Calculated properties

monoclinic Pt1 S8 Sn2 Ti1 [P2/m], uniaxial strain ∥ [100]: -2.25%; PBE+D3(BJ); V/N: 20.1 Å^3/atom
tetragonal ordered Mg0.5Zn0.5Te [P-4m2]; DFT (LDA); V/N: 29.5 Å^3/atom
hexagonal Al3 N8 Nb3 [P-6], at p = 15 GPa; PET-OMAD-S (machine-learned potential); V/N: 12.6 Å^3/atom
cubic cesium aluminate [Fd-3m], (001) in-plane biaxial strain of +1%; DFT-PBE; V/N: 17.5 Å^3/atom; vs measured: unstrained CsAlO2 (Fd-3m): volume = 16.60 Å³/atom (diffraction)